DFT results

Formula	Symmetry	System	Method	Remark	Computed VBM–CBM gap [eV]	lab value
BaMg2AsBi	P3m1	-	r²SCAN	-	0.98	-
Ca4Au4AsP3	Fmm2	-	GGA-PBEsol	-	0.00	-
BaAgZnAs2	I-4m2	-	HSE	-	0.00	-
Hf4NiSi	I422	-	N12-SX	-	0.00	-
Mn6N	P-31m	+1.6% biaxial strain in (0001), no Poisson relaxation	PBEsol+DMFT	-	0.00	-
Mg2YSi2	I4/mmm	-	HSE	-	0.00	-
MgCd3B8	P6/mmm	-	GGA-PBEsol	-	0.00	-
Li2LaScTe4	P2/m	at the lattice parameters of Li2LaYTe4	AM05	-	0.82	-
Al4P2AsSb	P-42m	-	r²SCAN	-	0.89	-
SrIn2O4	Pnma	-	MGGAC	-	2.96	optical gap = 3.8 eV (from a Tauc plot, at an unstated temperature, by diffuse reflectance, on a powder)
LaCoH6	R-3m	-1.5% biaxial strain in the (0001) plane	PBE0	-	3.80	-
Zr3PbO8	I-42m	-	HSE	-	3.60	-
RbH	P63/mmc	-	HSE	-	3.77	RbH (Fm-3m): optical gap = 4.91 eV (at an unstated temperature, by optical transmission)
InHI	Immm	-	GW (G0W0 from r²SCAN)	-	2.60	-
W3Se4Te2	P-3m1	-	HSE	-	0.00	-
NiSc	Cmcm	-	r²SCAN	-	0.00	-
K2Li2ZrSe4	C2/m	-	r²SCAN+D3(BJ)-ATM	-	1.18	-
MoNiAl2	P4mm	-	HSE	-	0.00	-
Li2CaBr4	C2/m	-	DD-RSH-CAM+SOC	-	7.58	-
YRu2P2	Fmmm	-	r²SCAN+rVV10	-	0.00	-
HfSSe	P3m1	-	rev-vdW-DF2	-	0.64	-
InGa2AsSb2	I-4m2	-	PBE0-1/3	-	1.36	-
CsKPtC2	P3m1	-	HSE12+SOC	-	1.82	-
NaRh3B	P6/mmm	-	HSE	-	0.00	-
TaVIr2O8	Immm	biaxially strained by -0.5% in the (001) plane	optB88-vdW	-	0.00	-
Sn2Se3	P-3m1	-	LDA	-	0.00	-
monoclinic wolframite-type CuWO4	-	biaxially strained by +2% in the (010) plane	GGA-PBEsol	not the ground state	0.00	unstrained CuWO4 (P-1): band gap = 2.3 eV
Ga4NSbPAs	I-4	-	r²SCANh	-	0.80	-
BaB2HfO6	R-3	-	HSE	-	6.65	-
NbNO	I41md	-	PBE0-1/3	-	3.42	NbNO (P21/c): optical gap = 2.1 eV (at an unstated temperature, on a film)
HfAuZn2	Fm-3m	-	r²SCAN	-	0.00	-
LaFClI	R3m	biaxially strained by -0.75% in the (0001) plane	TPSSh	-	3.88	-